First-principles data

LDA gives HfAg2In intermetallic in #10 a density of states within about 0.2 eV of the Fermi level of 0.456 states/eV per atom and a mean Fermi velocity of 5.441 10⁵ m/s.

HISS+SOC gives CaZn3Au4 in P4/mmm a density of states within about 0.2 eV of the Fermi level of 0.238 states/eV per atom.

LDA (VWN) predicts that Si2GeSn in #156 has a density of states within about 0.2 eV of the Fermi level of 0.133 states/eV per atom.

r2SCAN gives CaMgAgY intermetallic in #216 (uniaxial strain ∥ [110]: +3.6%) a density of states within about 0.2 eV of the Fermi level of 0.743 states/eV per atom, a mean Fermi velocity of 4.487 10⁵ m/s, an energy relative to the unstrained cell of 6.057 meV/atom and a uniaxial stress, positive in tension of 2.092 GPa.

PBEsol predicts that HfNbBN in R3m (on the lattice of HfNbCN) has a density of states within about 0.2 eV of the Fermi level of 0.354 states/eV per atom, a mean Fermi velocity of 5.627 10⁵ m/s, a Drude plasma energy (mean over directions) of 5.404 eV, a Drude plasma energy (in the basal plane) of 5.336 eV, a Drude plasma energy (along c) of 5.538 eV and a resistivity times mean free path, ρλ (mean over directions) of 10.22 10⁻¹⁶ Ω m².

r²SCAN+D3(BJ) gives 2H-NbS2 in #194 (uniaxial strain ∥ [11-20]: +3%) a density of states within about 0.2 eV of the Fermi level of 0.909 states/eV per atom, an energy relative to the unstrained cell of 8.242 meV/atom and a uniaxial stress, positive in tension of 4.403 GPa.

PBEsol gives Mg3Rh2PdIn3 intermetallic in #189 a density of states within about 0.2 eV of the Fermi level of 0.450 states/eV per atom, a shear modulus (Hill average) of 41.72 GPa, a Young's modulus (Hill average) of 110.3 GPa, an elastic constant C11 of 171.3 GPa, an elastic constant C12 of 85.96 GPa and an elastic constant C13 of 74.11 GPa.

PBEsol gives Ta2SiGe3 in #5 a density of states within about 0.2 eV of the Fermi level of 0.366 states/eV per atom, a shear modulus (Hill average) of 93.85 GPa, a Young's modulus (Hill average) of 236.9 GPa, a Drude plasma energy (mean over directions) of 4.393 eV, a resistivity times mean free path, ρλ (mean over directions) of 15.40 10⁻¹⁶ Ω m² and a Poisson's ratio (Hill average) of 0.262.

r2SCAN gives AgZnGaAl2 intermetallic in #107 (in the unit cell of MgZnGaAl2) a density of states within about 0.2 eV of the Fermi level of 0.278 states/eV per atom, a Drude plasma energy (mean over directions) of 6.239 eV, a Drude plasma energy (in the basal plane) of 6.843 eV, a Drude plasma energy (along c) of 4.808 eV, a resistivity times mean free path, ρλ (mean over directions) of 12.87 10⁻¹⁶ Ω m² and a resistivity times mean free path, ρλ (in the basal plane) of 10.93 10⁻¹⁶ Ω m².

HSE06 predicts that Zr2GeC in #166 has a density of states within about 0.2 eV of the Fermi level of 0.371 states/eV per atom and a mean Fermi velocity of 6.028 10⁵ m/s.

PBEsol gives Ti4ZnC2Sb in #187 (in the unit cell of Ti4AuC2Sb) a density of states within about 0.2 eV of the Fermi level of 0.525 states/eV per atom.

PBEsol predicts that IrPt2 intermetallic in #139 has a density of states within about 0.2 eV of the Fermi level of 1.728 states/eV per atom, a mean Fermi velocity of 3.754 10⁵ m/s, a Drude plasma energy (mean over directions) of 7.870 eV, a Drude plasma energy (in the basal plane) of 7.862 eV, a Drude plasma energy (along c) of 7.887 eV and a resistivity times mean free path, ρλ (mean over directions) of 3.874 10⁻¹⁶ Ω m².

PBEsol predicts that gamma′-Ni3Al (ε_biax = +0.8% in the (001) plane) has a density of states within about 0.2 eV of the Fermi level of 0.901 states/eV per atom, a mean Fermi velocity of 2.374 10⁵ m/s, a spin polarisation near the Fermi level of -38.70 %, a largest spin moment on one atom of 0.260 μB, an energy relative to the unstrained cell of 0.953 meV/atom and a mean in-plane stress, positive in tension of 1.696 GPa. In experiments on unstrained Ni3Al (cubic Cu3Au type (L1_2), Pm-3m), the ordered moment is 0.075 μB (for Ni, magnetisation).

HISS gives CoGeSi in #11 a density of states within about 0.2 eV of the Fermi level of 0.199 states/eV per atom.

HSE06 gives C11b Cr2Al in #139 (ε_biax = -1.6% in the (110) plane) a density of states within about 0.2 eV of the Fermi level of 0.469 states/eV per atom, a mean Fermi velocity of 4.877 10⁵ m/s, an energy relative to the unstrained cell of 9.035 meV/atom and a mean in-plane stress, positive in tension of -7.249 GPa.

r²SCAN+D3(BJ) predicts that Y2CuZnAs2O2 in #115 (ε_biax = +2.4% in the (110) plane) has a density of states within about 0.2 eV of the Fermi level of 0.173 states/eV per atom, an energy relative to the unstrained cell of 9.196 meV/atom and a mean in-plane stress, positive in tension of 3.578 GPa.